Calculated properties

Task: estimate the MACE-MPA-0 (machine-learned potential) result for CoNi<sub>3</sub>Cu<sub>3</sub> intermetallic (I4mm).
Answer: lowest zone-center optical phonon frequency (negative if imaginary) 82.02 cm-1

Q: What does GGA-PBEsol give for CrAlF<sub>6</sub> (chromium aluminum fluoride) (Fm-3m)?
A: The electron band mass is 1.39 m0.

Task: estimate the mBJ result for LaYO<sub>3</sub> (lanthanum yttrium oxide) (Imma).
Answer: computed E<sub>g</sub> (direct) 4.376 eV

Q: What does r²SCAN give for Mn2AgSnTe4 (I-42m)?
A: The formation energy per atom is -0.34 eV/atom.

Q: What does HSE give for Pd2NiSn (P4/nmm)?
A: The computed E<sub>gap</sub> is 0.00 eV.

Task: estimate the GGA-PBEsol result for Ti2FeIr2PdZnGa (I2_12_12_1, orthorhombic) (ε_[100] = +1.2%, uniaxial).
Answer: longest Zn–neighbour distance in the first coordination sphere 3.320 Å and mean strain normal to the load axis -0.455 %

Task: estimate the MACE-MPA-0 (machine-learned potential) result for La<sub>2</sub>CoRu<sub>2</sub>Ni intermetallic (C2/m) (remark: without LO-TO splitting).
Answer: highest optical phonon frequency at Γ 190 cm-1

Task: estimate the SOGGA result for Y<sub>2</sub>BiS (yttrium bismuth sulfide) (Fd-3m).
Answer: density of electronic states g(E) within roughly 0.4 eV on either side of the Fermi level 0.378 states/eV per atom

Task: estimate the DFT-LDA result for AsCl<sub>5</sub> (C2/m) (under an applied pressure of 1.5 GPa) (remark: doubtful).
Answer: directionally averaged hole effective mass (harmonic mean) 2.545 m0

Q: What does PBE0 give for Ba<sub>2</sub>SrSn<sub>3</sub>O<sub>9</sub> (barium strontium tin oxide) (C2/m) (keeping the Ba<sub>2</sub>SrTi<sub>3</sub>O<sub>9</sub> lattice)?
A: The computed E<sub>gap</sub> is 5.08 eV.

Q: What does MS-PBEl give for NbCu2 (Immm)?
A: The volume per atom is 13.7 Å^3/atom.

Q: What does HISS give for Ni<sub>8</sub>Li intermetallic (I4/mmm)?
A: The magnetic moment per atom is 0.75 μ_B/atom.

Task: estimate the MACE-MPA-0 (machine-learned potential) result for PtCoGeSi (P4mm).
Answer: single-crystal elastic constant C44 71.48 GPa and ν<sub>VRH</sub> 0.358

Task: estimate the GGA-PBEsol result for rhombohedral V<sub>2</sub>O<sub>3</sub> (shear strain of +3.38% between the [0001] and [11-20] directions) (remark: doubtful).
Answer: strain energy 5.570 meV per atom and τ 5.544 GPa

Q: What does r²SCAN give for ZrMoN<sub>2</sub> (zirconium molybdenum nitride) (P-6)?
A: The volume per atom is 11.8 Å^3/atom.

Q: What does HSE give for ZrFeC2 (P4/nmm)?
A: The computed E<sub>gap</sub> is 0.00 eV.

Task: estimate the GGA-PBEsol result for BaLiSeF (P4/nmm).
Answer: volumetric mass density 4.831 g/cm³, mean nearest-neighbor separation 2.594 Å, lattice parameter a 4.250 Å, unit cell dimension c 9.219 Å and Li-site bond length averaged over the 8 nearest neighbours 2.792 Å

Q: What does HSEsol give for MnTe (P63/mmc) (remark: not the ground state)?
A: The computed E<sub>gap</sub> is 0.00 eV.
In experiments on it, the band gap is 1.3 eV (roughly, an indirect gap, at liquid-helium temperature, on a bulk sample).

Q: What does HSE03 give for BaNiPb<sub>2</sub> intermetallic (Cmcm) (uniaxially strained by +1% along [100])?
A: The volume per atom is 28.4 Å^3/atom.

Task: estimate the rev-vdW-DF2 result for CoAsO4 (Pnc2).
Answer: bulk modulus B<sub>0</sub> 222 GPa

Q: What does SevenNet-l3i5 (machine-learned potential) give for Hf<sub>2</sub>PdC (hafnium palladium carbide) (Cmcm) (remark: without LO-TO splitting)?
A: The highest optical phonon frequency at Γ is 515 cm-1.

Q: What does r2SCAN+D3(BJ) give for MoReS<sub>4</sub> (molybdenum rhenium sulfide) (P2<sub>1</sub>/m)?
A: The lattice parameter a is 5.687 Å, the b-axis length is 3.163 Å, the unit cell dimension c is 12.19 Å, the volumetric mass density is 6.256 g/cm³, the mean nearest-neighbor separation is 2.382 Å and the ∠(a, c) of the conventional cell is 96.60 degrees.

Task: estimate the BEEF-vdW result for Ti4SnSiN2 (P-6m2).
Answer: density of electronic states g(E) within roughly 0.2 eV on either side of the Fermi level 0.612 states/eV per atom

Task: estimate the GGA-PBEsol result for Hf<sub>3</sub>Zr<sub>3</sub>Ta<sub>2</sub>N<sub>2</sub> (hafnium zirconium tantalum nitride) (Fmmm).
Answer: bulk modulus B<sub>0</sub> 174 GPa

Task: estimate the HSE result for In3GaAl2As6 (Cm).
Answer: strong optical absorption onset E<sub>onset</sub> at 10 μm⁻¹ 2.549 eV, R(589 nm) 30.50 %, refractive index at 589 nm 3.455, Im(ñ) at 589 nm 0.198, refractive index at 193 nm 1.884 and Im(ñ) at 193 nm 2.655

Q: What does HSE06+D3(BJ) give for C<sub>32</sub>H<sub>30</sub>O<sub>8</sub>S<sub>2</sub> (P-1) (under an applied pressure of 1 GPa) (remark: doubtful: the cell isn't fully relaxed)?
A: The volume per atom is 9.0 Å^3/atom.
In experiments on C32H30O8S2 (P-1) at ambient pressure, the volume is 9.78 Å³/atom (100 K, diffraction).

Task: estimate the r²SCAN result for CsScSSe (R3m).
Answer: volume per atom 27.7 Å^3/atom

Task: estimate the rVV10 result for C<sub>4</sub>H<sub>7</sub>BrINS<sub>2</sub> (Cc) (uniaxially strained by -4.5% along [100]) (remark: doubtful).
Answer: electron band mass 9.06 m0

Q: What does GGA-PBEsol give for Co<sub>4</sub>PdPt<sub>3</sub> intermetallic (Cm) (shear strain of +1.5% between the [100] and [010] directions)?
A: The magnetic moment per atom is 1.12 μ_B/atom.

Q: What does GGA-PBEsol give for NbPt6Zn (P4/mmm)?
A: The formation energy per atom is -0.58 eV/atom.

Task: estimate the HSE result for Y2GaAlN4 (C2/m) (-0.5% uniaxial strain along [010]).
Answer: lattice parameter a 10.39 Å, b-axis length 3.220 Å, unit cell dimension c 5.613 Å, volumetric mass density 5.937 g/cm³, mean nearest-neighbor separation 2.210 Å and d<sub>min</sub>(N–first shell) 2.159 Å

Task: estimate the r²SCAN result for Ba<sub>2</sub>Ag<sub>2</sub>O<sub>2</sub>Se (Immm).
Answer: volume per atom 21.8 Å^3/atom